Simulation summary

ZrPt2O6 [P-31m, #162]; PET-OMat-S (machine-learned potential); elastic stiffness constant C44: 119.8 GPa; Voigt-Reuss-Hill Poisson ratio ν_VRH: 0.312; longitudinal wave velocity of the polycrystalline aggregate: 5.858 km/s; transverse sound velocity v_t of the polycrystalline aggregate: 3.062 km/s; θ_D from the mean sound velocity: 447.8 K
Tl2Pb2S3 [C2/m], +2% biaxial strain in the (001) plane, other dimensions held; rVV10; lowest zone-center optical phonon frequency (negative if imaginary): 30.96 cm^-1
Co4Ni4AsP3 [I4mm, #107], 5 GPa; r2SCAN+SOC; computed energy gap: 0.00 eV
Nb2Ru [C2/m, #12]; DFT-r2SCAN; electronic DOS in a window of about ±0.4 eV centered on the Fermi energy: 0.836 states/eV per atom; ω_max(Γ) of the simulation cell: 262.2 cm^-1
potassium hexafluorotantalate [Fm-3m, #225], same cell size and shape as TlTaF6; r2SCAN0; computed energy gap: 9.87 eV
wurtzite ZnS [P63mc]; Stillinger-Weber (force field); volume: 19.7 Å³/atom; vs measured: volume = 19.81 Å³/atom (diffraction)
Na2BeGeSe3S [P1]; DFT-PBEsol; static ε_r: 10.5
La2PdGa [P4/mmm, #123]; WC; volume: 24.8 Å³/atom